DFT results

tetragonal CrFe2GaC (No. 123), neutral gallium-on-iron antisite defect (Ga_Fe), 30 atoms per supercell, pure elements as reference by r2SCAN meta-GGA => formation energy 1.35 eV
TiSi2-type titanium digermanide(001), 10.9 Å thick film by optB88-vdW => calculated bandgap energy 0.00 eV [measured: bulk TiGe2 (Fddd): band gap = 0 eV (metallic, no gap)]
tetragonal KAgF4 (potassium tetrafluoroargentate(III)) (No. 140), neutral silver vacancy (V_Ag), supercell of 24 atoms by PBEsol+D3(BJ) => total spin magnetic moment of the cell 2.997 μB, largest local spin magnetic moment μ_spin 0.546 μB
tetragonal CoPt5 (No. 123) by EAM (force field) => lowest optical phonon frequency at Γ (imaginary shown as negative) 55.95 1/cm
NaCuClI (P3m1), Se substituting for I, 1 in 9 by HSE06 hybrid DFT => calculated largest energy gap near the Fermi level 2.886 eV, calculated energy of the lowest unoccupied state relative to the highest occupied state 0.000 eV
rhombohedral ZrP (zirconium monophosphide) (No. 160), neutral phosphorus vacancy (V_P) (site 1 of 2), P-rich environment, 28 atoms per supercell by PET-OMAD-S (machine-learned potential) => formation energy 3.33 eV
cubic CuSnSb (No. 216), zinc atom occupying a copper lattice site (Zn_Cu), 1/8 substitution by r2SCAN meta-GGA => lattice parameter along the a axis 6.549 Å, average of the 8 shortest interatomic distances from the doping site 2.908 Å, atomic volume change ΔΩ/Ω_0 1.606 %
Ag2Al2SSe3 (C2) by MACE-MPA-0 (machine-learned potential) => formation energy per atom -0.66 eV/atom
tetragonal YScCu (No. 107) by r2SCAN+SOC => DOS within ~0.4 eV of E_F 1.038 states/eV per atom
tetragonal Rh14CuAl (No. 123) by r2SCAN meta-GGA => DOS within ~0.4 eV of E_F 1.242 states/eV per atom
tetragonal TaV5Cr2 (No. 139) by r2SCAN meta-GGA => DOS within ~0.4 eV of E_F 1.278 states/eV per atom, highest Gamma-point phonon wavenumber of the calculated cell 307.3 1/cm, enthalpy of mixing ΔH_mix from the P4/mmm end members V3Cr and Ta3Cr 31.49 meV atom⁻¹
CsNa2H3 (Immm), Ca substituting for Na, 1 in 18 by DFT (PBEsol) => total spin magnetic moment of the cell 1 μB, largest local spin magnetic moment μ_spin 0.054 μB
monoclinic Pb4SnSTe4 (No. 12), neutral native tin interstitial (Sn_i), 30 atoms per supercell, pure elements as reference by HSE06 hybrid DFT (remark: doubtful: it includes the strain energy of another functional's geometry) => formation energy 2.54 eV
trigonal SrCu2Se2 (No. 164) by MACE-MPA-0 (machine-learned potential) => lowest optical phonon frequency at Γ (imaginary shown as negative) 47.28 1/cm
orthorhombic Cd2HgSe2Te(010) (No. 44), 11.1 Å thick film by HSE12+SOC => E_vac − E_VBM 5.83 eV
monoclinic SrZn2Sn2(100) (No. 11), 18.7 Å thick film by HSE06 hybrid DFT (remark: doubtful: it includes the strain energy of another functional's geometry) => surface energy σ 0.59 J m-2
tetragonal BaNbNiAs2 (No. 119), neutral barium vacancy (V_Ba), supercell of 25 atoms by TASK => DOS within ~0.4 eV of E_F 0.504 states/eV per atom
tetragonal ordered Ga0.8Al0.2P0.8As0.2(100) (No. 119), 3.9 Å thick film by DFT (PBEsol) => calculated minimum direct energy gap 1.840 eV
cubic Ca2NH (calcium nitride hydride) (No. 227) by DFT (PBEsol) => V/N 15.5 A^3/atom [measured: volume = 16.28 Å³/atom (293 K, diffraction)]
CaCu2As2 (P4/nmm), (100) surface, 8.2 Å film by r2SCAN-L => DOS within ~0.2 eV of E_F 0.525 states/eV per atom
orthorhombic ScNi2Pt3 (No. 65) by MACE-MPA-0 (machine-learned potential) => Debye temperature (elastic) 285.6 K
monoclinic SrGeSe3(001) (No. 12), 4.7 Å thick film by r2SCAN meta-GGA => E_vac − E_VBM 5.72 eV
trigonal Sr3Bi2 (tristrontium dibismuthide) (No. 164), (11-20) face, 8.4 Å thick film by r2SCAN+SOC => conduction band minimum below the vacuum level 2.98 eV
tetragonal CaSc2In3(101) (No. 123), 13.6 Å thick film by r2SCAN meta-GGA => DOS within ~0.2 eV of E_F 0.643 states/eV per atom
rhombohedral BaPb2C2O6F2 (No. 166), two-dimensional structure, number of layers: 2 by r2SCAN+rVV10 => E_vac − E_VBM 5.52 eV
orthorhombic TiMoAl2(010) (No. 44), 8.4 Å thick film by DFT (PBEsol) => DOS within ~0.2 eV of E_F 0.715 states/eV per atom
monoclinic PdAg4Sn(010) (No. 12), 8.5 Å thick film by r2SCAN meta-GGA => average nearest-neighbor distance 2.791 Å, film thickness measured between the outermost atomic centers 6.974 Å, closest atom–atom distance 2.779 Å
Pt2Ni (I4/mmm), (100) surface, 8.1 Å film by r2SCAN meta-GGA => workfunction 4.97 eV
rhombohedral ordered HgSe0.5Te0.5 (No. 160), silver atom occupying a mercury lattice site (Ag_Hg) (next to 4 Te), 1/16 substitution by HSE06 hybrid DFT (remark: doubtful: it includes the strain energy of another functional's geometry) => energy of substitution 0.60 eV
orthorhombic Ti5Co6Ni(001) (No. 71), 17.8 Å thick film by r2SCAN+rVV10 => DOS within ~0.2 eV of E_F 0.788 states/eV per atom
trigonal TaSnS3Se (No. 156), nitrogen atom occupying a sulfur lattice site (N_S) (site 2 of 3), 1/12 substitution by r2SCAN+D3(BJ) => lattice parameter along the a axis 3.516 Å, lattice parameter c 11.70 Å, average of the 3 shortest interatomic distances from the doping site 2.119 Å, atomic volume change ΔΩ/Ω_0 -4.100 %
monoclinic Nb10CuRh (No. 12) by DFT (PBEsol) => polycrystalline transverse sound velocity 2.573 km/s, Debye temperature (elastic) 337.4 K